formula & space group & system & theory & remark & result & experiment \\
\hline
rhombohedral BaSr$_{2}$Sc$_{4}$O$_{9}$ & R-3m, no. 166 & - & mBEEF & - & formation enthalpy -3.51 eV atom⁻¹ & - \\
orthorhombic rubidium ferrate & Cmcm, no. 63 & spins alternating (001) planes & PBEsol+U & - & largest on-site spin moment 1.450 μ_B & - \\
cubic TaRu$_{7}$ & Fm-3m, no. 225 & - & PET-MAD-S 1.6 (machine-learned potential) & - & Hill shear modulus 123.7 GPa; E$_{Hill}$ 318.6 GPa; single-crystal elastic constant C11 340.3 GPa; single-crystal elastic constant C12 204.8 GPa; single-crystal elastic constant C44 185.0 GPa; Voigt-Reuss-Hill Poisson ratio ν$_{VRH}$ 0.288 & - \\
orthorhombic ordered Zr$_{0.75}$Ti$_{0.25}$Se$_{2}$ & Cmmm, no. 65 & +3% uniaxial strain along [010], other dimensions held & PET-OMat-S (machine-learned potential) & - & total energy per atom referenced to zero strain 9.359 meV per atom; applied uniaxial stress (σ > 0 for tension) 3.642 GPa & - \\
monoclinic ordered BeHg$_{0.5}$Zn$_{0.5}$S$_{2}$ & Cm, no. 8 & - & HSE06 & - & mean atomic volume 18.3 A^3/atom & - \\
monoclinic Sr$_{2}$VO$_{3}$ & C2/m, no. 12 & - & AM05 & - & largest on-site spin moment 2.331 μ_B & - \\
tetragonal UPdSb$_{2}$ & P4/nmm, no. 129 & - & BLYP & - & theoretical bandgap energy 0.00 eV & - \\
pyrochlore Lu2Zr2O7 & Fd-3m & - & MACE-MPA-0 (machine-learned potential) & - & mean atomic volume 13.0 A^3/atom & - \\
tetragonal cadmium titanate & I4/mcm, no. 140 & - & MACE-MPA-0 (machine-learned potential) & - & mean atomic volume 11.5 A^3/atom & CdTiO3 (Pna21): volume 11.03 Å³/atom (diffraction) \\
hexagonal Ti$_{7}$NbS$_{8}$ & P-6m2, no. 187 & - & PET-MAD-S 1.6 (machine-learned potential) & - & formation enthalpy -1.61 eV atom⁻¹ & - \\
rhombohedral In$_{6}$WO$_{12}$ & R-3, no. 148 & +1.5% biaxial strain in the (11-20) plane, other dimensions held & r²SCAN & doubtful: two programs disagree under PBEsol & total energy per atom referenced to zero strain 6.086 meV per atom & - \\
rhombohedral ordered Cd$_{0.4}$Zn$_{0.6}$Se$_{0.6}$Te$_{0.4}$ & R3m, no. 160 & at 1 GPa & GW (G0W0@r²SCAN) & - & theoretical bandgap energy 1.03 eV & - \\